Calculated properties

At the DFT (PBEsol) level, Co<sub>6</sub>TaTi<sub>5</sub> [Cmmm, #65] shows a bulk modulus B<sub>0</sub> of 185 GPa.
At the DFT (PBEsol) level, neutral Sc on the In site in In<sub>2</sub>OSc<sub>4</sub> [I4/mmm, #139] (vs. pure elements, 35 atoms/cell) shows a formation energy of 2.6 eV.
At the DFT (PBEsol) level, Ga<sub>7</sub>LiNb<sub>10</sub> [Cm, #8] (short dopant–dopant distance) shows a density of electronic states g(E) within roughly 0.4 eV on either side of the Fermi level of 0.542 states/eV per atom.
According to hybrid DFT (HSE06), neutral Ti on the Nb site (site 1 of 2) in C<sub>6</sub>Nb<sub>2</sub>Ta<sub>3</sub>Ti [P1, #1] (vs. pure elements, 24 atoms/cell) (remark: doubtful: it includes the strain energy of another functional's geometry) has a formation energy of -0.8 eV.
According to vdW-DF-cx, GaMgNiRu [F-43m, #216] has a density of electronic states g(E) within roughly 0.4 eV on either side of the Fermi level of 0.458 states/eV per atom.
According to DFT (r2SCAN), the (110) surface of Heusler AlCu<sub>2</sub>Ti (6.3 Å thick) has a WF of 4.6 eV.
At the DFT-LDA level, Zr2Co2Li [Immm] shows a density of electronic states g(E) within roughly 0.4 eV on either side of the Fermi level of 0.821 states/eV per atom.
At the PET-OMat-S (machine-learned potential) level, CoRu<sub>4</sub>Ta<sub>2</sub>Ti<sub>3</sub> [P4mm, #99] shows a lowest Γ-point phonon frequency excluding acoustic modes (imaginary reported as negative) of 52.54 cm^-1.
According to DFT-LDA, a neutral Br interstitial in TlCdSbBr6 [P312] (27-atom cell) has a computed largest gap near E<sub>F</sub> of 2.403 eV and a computed energy gap between occupied and unoccupied states of 0.000 eV.
According to DFT (r2SCAN), the (110) surface of ordered Sn<sub>0.25</sub>Si<sub>0.25</sub>Ge<sub>0.5</sub> [Imm2, #44] (11.8 Å layer with hydrogen surface passivation) has an ionisation energy of 4.6 eV.
At the DFT (PBEsol) level, a Na-on-Hf substitution (site 3 of 3) in C<sub>7</sub>Hf<sub>5</sub>Ti<sub>2</sub> [P-1, #2] (substitution level 1/10) shows a density of electronic states g(E) within roughly 0.4 eV on either side of the Fermi level of 0.267 states/eV per atom.
At the DFT (r2SCAN) level, the (101) surface of BaLa2O2 [I4/mmm] (12.2 Å film) shows a computed energy gap of 0.0 eV.
At the DFT (r2SCAN) level, Ag<sub>3</sub>Sn [Cmcm, #63] shows a volume of 19 A^3/atom. Measurements on Ag3Sn (Pmmn) find a volume of 18.49 Å³/atom (diffraction).
According to HSEsol, a neutral Se vacancy (site 1 of 2) in Pt2S2SeTe [Cm] (36-atom cell) has a density of electronic states g(E) within roughly 0.4 eV on either side of the Fermi level of 0.145 states/eV per atom.
At the DFT (r2SCAN) level, Mo4Cr5 [I4/mmm] shows a cell parameter a of 8.957 Å, a cell length c of 2.999 Å, a mass density of 8.884 g/cm³, a ⟨d<sub>NN</sub>⟩ of 2.540 Å and a shortest interatomic contact of 2.539 Å.
According to vdW-DF-cx, BaHf<sub>4</sub>S<sub>8</sub> [R-3m, #166] has a density of electronic states g(E) within roughly 0.4 eV on either side of the Fermi level of 0.339 states/eV per atom.